- RbN₂ (No. 139): revPBE (remark: doubtful: it includes the strain energy of another functional's geometry) formation energy from the elements 0.02 eV atom⁻¹
- VZr₂CN₂ (No. 107): PET-OMAD-S (machine-learned potential) K_0 238 GPa
- AlSrSiH (No. 156), biaxially strained by -2.25% in the (0001) plane: DFT (r2SCAN) atomic volume 18.5 A^3/atom
- AlB₂N₂P (No. 119), biaxially strained by -1.2% in the (001) plane: HSE06@PBE calculated E_g (direct) 2.122 eV
- TiSi₂C₃ (No. 119), biaxially strained by -0.5% in the (001) plane: DFT (PBEsol) calculated electronic band gap 0.75 eV
- AlCaSiH (No. 156), (0001)-plane biaxial strain: -3%, cell clamped out of plane: PBEsol+D3 (remark: doubtful: the gap is so narrow that the bands may be inverted) conduction-band effective mass 0.41 m_e
- cubic SrF₂, biaxially strained by -0.8% in the (001) plane: DFT-LDA atomic volume 15.2 A^3/atom [experimental value: unstrained SrF2 (Fm-3m): volume = 16.26 Å³/atom (diffraction)]
- AlRu (No. 221), in the RuSi lattice: DFT (r2SCAN) near-Fermi-level density of states (DOS, window half-width ≈ 0.2 eV) 0.685 states/eV per atom, average Fermi velocity 6.293 10⁵ m/s, isotropically averaged Drude plasma energy 8.481 eV, orientation-averaged ρλ product 5.351 10⁻¹⁶ Ω m²
- Pt₂Mo₅Ta (No. 115): PET-OMat-S (machine-learned potential) atomic volume 16.0 A^3/atom
- 3C-SiC, uniaxially strained by +0.8% along [110]: DFT (PBEsol) atomic volume 10.4 A^3/atom [experimental value: unstrained SiC (F-43m): volume = 10.35 Å³/atom (diffraction)]
- TaRu2Al (P4/mmm): DFT-LDA atomic volume 14.1 A^3/atom
- LiAuGe (P63/mmc): DFT (r2SCAN) K_0 74 GPa